We ran DD-r2SCANH on Pb substituting for Tl in NaMoTl2F6 in Fm-3m, cubic (sublattice concentration 1/6) (remark: doubtful: the moment doesn't fit the electron count, so bands are partly filled on this k-mesh) and found that its theoretical max. energy gap near E_F is 2.825 eV, its theoretical HOMO-LUMO gap is 0.000 eV, its M_tot per cell is 9 Bohr magnetons and its largest local magnetic moment (spin contribution) is 2.025 Bohr magnetons.
We ran HSE06 hybrid DFT on Zn substituting for Al (next to 4 As) in ordered In0.6Al0.4As0.8Sb0.2 in C2, monoclinic (sublattice concentration 1/6) and found that its theoretical max. energy gap near E_F is 0.751 eV and its theoretical HOMO-LUMO gap is 0.000 eV.
We ran BEEF-vdW on P substituting for O in Li5AuO4 in C2/m, monoclinic (sublattice concentration 1/16) and found that its theoretical max. energy gap near E_F is 0.602 eV and its theoretical HOMO-LUMO gap is 0.602 eV.
When B substituting for Al in Sc3InAl2N6 in Pmmm, orthorhombic (sublattice concentration 1/8) is calculated with HSE06 hybrid DFT, the theoretical max. energy gap near E_F is 1.960 eV and the theoretical HOMO-LUMO gap is 1.960 eV.
We ran HSE06 hybrid DFT on Re substituting for Mn in a sheet of MgMn2O8 (1 in 6) and found that its theoretical max. energy gap near E_F is 3.174 eV and its theoretical HOMO-LUMO gap is 3.174 eV.
We ran HSE12s on a 2D slab of Bi5SbS3Te6 and found that its theoretical max. energy gap near E_F is 1.081 eV and its theoretical HOMO-LUMO gap is 1.081 eV.
We ran HSE06 hybrid DFT on Br substituting for Te (site 1 of 6) in HgZn2Te3 in Cm, monoclinic (sublattice concentration 1/18) and found that its theoretical max. energy gap near E_F is 1.125 eV and its theoretical HOMO-LUMO gap is 0.000 eV.
We ran DFT (PBEsol) on Cs substituting for Ba in Ba2LaTaO6 in R-3, rhombohedral (Cs doping level: 7.14%) (remark: doubtful: the moment doesn't fit the electron count, so bands are partly filled on this k-mesh) and found that its theoretical max. energy gap near E_F is 3.730 eV and its theoretical HOMO-LUMO gap is 0.000 eV.
When Si substituting for Ge in Ti2PtNiGe2 in P-4m2 (1 in 8) is calculated with BEEF-vdW, the theoretical max. energy gap near E_F is 0.353 eV and the theoretical HOMO-LUMO gap is 0.353 eV.
When Au substituting for Nb in fergusonite LaNbO4 in C2/c, monoclinic (sublattice concentration 1/4) is calculated with DFT-LDA, the theoretical max. energy gap near E_F is 1.442 eV and the theoretical HOMO-LUMO gap is 1.442 eV. Experiment gives undoped LaNbO4 (monoclinic fergusonite, C2/c) a band gap of 4.35 eV (powder, UV-vis diffuse reflectance).
We ran HSE06 hybrid DFT on Al substituting for Si in K2SiP2 in Ibam, orthorhombic (sublattice concentration 1/6) (remark: doubtful: the k-mesh, or the interpolation on it, may be too coarse) and found that its theoretical max. energy gap near E_F is 1.933 eV.
We ran r2SCAN meta-GGA on Bi substituting for In (site 1 of 2) in bixbyite In2O3 (sublattice concentration 1/16) and found that its theoretical max. energy gap near E_F is 1.403 eV and its theoretical HOMO-LUMO gap is 1.403 eV. Measurements on undoped In2O3 (cubic, Ia-3) find a band gap of 2.8 eV (direct).
When As substituting for P in KGaPH in P3m1, trigonal (As doping level: 11.1%) is calculated with r2SCAN meta-GGA, the theoretical max. energy gap near E_F is 2.229 eV and the theoretical HOMO-LUMO gap is 2.229 eV.
We ran r2SCAN meta-GGA on Ge substituting for Tl in Tl2Pt2O7 in Fd-3m (1 in 8) and found that its theoretical max. energy gap near E_F is 0.836 eV and its theoretical HOMO-LUMO gap is 0.000 eV.
When Lu substituting for Th in CaLa2ThN4 in I4/mmm, tetragonal (sublattice concentration 1/4) is calculated with MS1, the theoretical max. energy gap near E_F is 0.586 eV and the theoretical HOMO-LUMO gap is 0.000 eV.
We ran GW (G0W0 from r2SCAN) on Se substituting for Te (site 2 of 3) in BaLaCuTe3 in Pnma, orthorhombic (Se doping level: 8.33%) and found that its theoretical max. energy gap near E_F is 1.339 eV and its theoretical HOMO-LUMO gap is 1.339 eV.
When cinnabar-type HgSe in P3_221, trigonal is calculated with HSE06+D3(BJ), the theoretical max. energy gap near E_F is 1.240 eV and the theoretical HOMO-LUMO gap is 1.240 eV. Measurements on HgSe (F-43m) find a band gap of 0.0 eV (zero-gap material).
When a neutral vacancy on the Ba sublattice in Ba2RuAlO6 in Fm-3m, cubic (30-atom simulation cell) is calculated with HSE06 hybrid DFT (remark: not the ground state), the theoretical max. energy gap near E_F is 0.685 eV, the theoretical HOMO-LUMO gap is 0.000 eV, the M_tot per cell is 7 Bohr magnetons and the largest local magnetic moment (spin contribution) is 1.899 Bohr magnetons.
We ran r2SCAN+D3(BJ)-ATM on S substituting for O in Cs4RuO4 in I4/m, tetragonal (sublattice concentration 1/16) (remark: not the ground state) and found that its theoretical max. energy gap near E_F is 0.628 eV and its theoretical HOMO-LUMO gap is 0.628 eV.
When ordered In0.25Al0.75P in P-4m2, tetragonal is calculated with optB88-vdW, the theoretical max. energy gap near E_F is 1.632 eV and the theoretical HOMO-LUMO gap is 1.632 eV.
When Pb substituting for Sn in SnGe2As4 in P-42m, tetragonal (sublattice concentration 1/4) is calculated with HSE06 hybrid DFT, the theoretical max. energy gap near E_F is 0.309 eV and the theoretical HOMO-LUMO gap is 0.309 eV.
We ran DD-RSH-CAM on a neutral vacancy on the O sublattice in HgB2SnO6 in R-3, rhombohedral (40-atom simulation cell) and found that its theoretical max. energy gap near E_F is 3.891 eV and its theoretical HOMO-LUMO gap is 3.891 eV.
We ran DFT (PBEsol) on Si substituting for Ga in ordered CuGa0.5Al0.5O2 in P-3m1, trigonal (sublattice concentration 1/4) and found that its theoretical max. energy gap near E_F is 1.081 eV and its theoretical HOMO-LUMO gap is 0.000 eV. In the lab, undoped CuGa0.5Al0.5O2 (alloy, R-3m) shows a band gap of 2.84 eV (optical absorption).
We ran HSE06 hybrid DFT on Ti3Si5C8 in R3m, rhombohedral and found that its theoretical max. energy gap near E_F is 1.569 eV and its theoretical HOMO-LUMO gap is 1.569 eV.
When Lu substituting for Y (6-fold site) in Y7CoI12 in R-3, rhombohedral (Lu doping level: 14.3%) is calculated with HSE06 hybrid DFT, the theoretical max. energy gap near E_F is 1.661 eV and the theoretical HOMO-LUMO gap is 0.949 eV.
We ran DFT (PBEsol) on La substituting for Sr (site 1 of 2) in Sr2CrN3 in P-1, triclinic (sublattice concentration 1/12) and found that its theoretical max. energy gap near E_F is 0.870 eV and its theoretical HOMO-LUMO gap is 0.000 eV.
We ran HISS on MgAg2SnSe4 in I-42m, tetragonal (remark: doubtful) and found that its theoretical max. energy gap near E_F is 1.547 eV.
We ran HISS on Te substituting for Se in MgZn5S5Se in P3m1, trigonal (sublattice concentration 1/4) and found that its theoretical max. energy gap near E_F is 2.747 eV and its theoretical HOMO-LUMO gap is 2.747 eV.
We ran r2SCAN0 on Sr15TaO16 in Im-3m, cubic (remark: doubtful: the moment doesn't fit the electron count, so bands are partly filled on this k-mesh) and found that its theoretical max. energy gap near E_F is 4.671 eV, its theoretical HOMO-LUMO gap is 0.000 eV and its largest local magnetic moment (spin contribution) is 0.867 Bohr magnetons.
When a neutral Ag vacancy (4-fold site) in Ag2CoAlF7 in Imma (44-atom cell) is calculated with r2SCAN meta-GGA, the theoretical max. energy gap near E_F is 1.384 eV and the theoretical HOMO-LUMO gap is 0.000 eV.
We ran r2SCAN+D3(BJ) on neutral interstitial Ge in ordered Sn0.5Ge0.5Se2 in Pc, monoclinic (36-atom simulation cell) and found that its theoretical max. energy gap near E_F is 1.346 eV and its theoretical HOMO-LUMO gap is 1.346 eV.
When ordered Li2S0.5Se0.5 in P4/mmm, tetragonal is calculated with mBJ, the theoretical max. energy gap near E_F is 4.364 eV and the theoretical HOMO-LUMO gap is 4.364 eV.